Within SevenNet-0 (machine-learned potential), orthorhombic Pt₂Fe₅Pd in No. 44 is found to have a volume of 13.7 Å³/atom.
In the lab, TiPdGe (P-62m) shows a = 6.603, c = 3.7 Å (X-ray diffraction). hexagonal TiPdGe in No. 189 was studied in r²SCAN, where its lattice constant a equals 6.594 Å, its lattice constant c equals 3.715 Å, its density equals 8.080 g/cm³, its mean distance to the nearest neighbour equals 2.562 Å, its shortest distance from Ti to its first shell of neighbours equals 2.716 Å and its longest distance from Ti to its first shell of neighbours equals 3.018 Å.
trigonal Zn₃STe₂ in No. 156 (+1% uniaxial strain along [1-100]) was studied in AK13, where its mean electron effective mass equals 0.28 m_e.
Within PET-OMAD-S (machine-learned potential), CdMoN2 in P63mc is found to have a shear modulus (Hill average) of 97.11 GPa, a Young's modulus (Hill average) of 252.3 GPa, an elastic constant C11 of 377.6 GPa, an elastic constant C12 of 134.1 GPa, an elastic constant C13 of 100.8 GPa and an elastic constant C33 of 459.2 GPa.
orthorhombic Pb₂ZnSSe₂ in No. 36 was studied in GGA-PBEsol, where its hole mass (harmonic mean over directions) equals 0.358 m_e.
Within GGA-PBEsol, orthorhombic FeCoPt in No. 62 (on the lattice of FeCoNi) is found to have a net magnetic moment of 1.07 μB/atom.
Within HSE, tetragonal Ba₂ZrS₂Te₂ in No. 139 (+3% uniaxial strain along [001]) is found to have a calculated smallest direct gap of 0.650 eV, an energy relative to the unstrained cell of 4.996 meV/atom and a uniaxial stress, positive in tension of 1.706 GPa.
Within GGA-PBEsol, hexagonal PtPd₃Ge₂ in No. 187 (on the lattice of PtNi3Ge2) is found to have a density of states within about 0.2 eV of the Fermi level of 0.372 states/eV per atom.
Within r²SCAN+rVV10, PbZnSSe in R3m is found to have a hole mass (harmonic mean over directions) of 0.416 m_e.
Within HSE, orthorhombic C₂₆H₁₈N₄Ni in No. 36 (at 6 GPa) is found to have a mean electron effective mass of 1.51 m_e.
trigonal Hf₂SnS₃Se₃ in No. 156 was studied in r²SCAN+rVV10, where its formation energy equals -1.28 eV/atom.
TiCu3 in Pm-3m was studied in EAM (force field), where its volume equals 13.2 Å³/atom.
Within LDA, orthorhombic TiMnCoPt in No. 47 is found to have a density of states within about 0.2 eV of the Fermi level of 0.925 states/eV per atom, a mean Fermi velocity of 3.560 10⁵ m/s, a spin polarisation near the Fermi level of -23.58 % and a largest spin moment on one atom of 1.871 μB.
TiMoSe2Te2 in P3m1 was studied in rev-vdW-DF2, where its volume equals 23.6 Å³/atom.
trigonal V₅Mo in No. 164 was studied in r²SCAN, where its lattice constant a equals 4.251 Å, its lattice constant c equals 5.220 Å, its density equals 7.128 g/cm³ and its mean distance to the nearest neighbour equals 2.564 Å.
triclinic C₂H₆N₁₀S₂ in No. 2 (at 6 GPa) was studied in PET-OMat-S+D3(BJ) (machine-learned potential), where its lowest optical phonon at the zone centre (negative if imaginary) equals 104.8 cm⁻¹.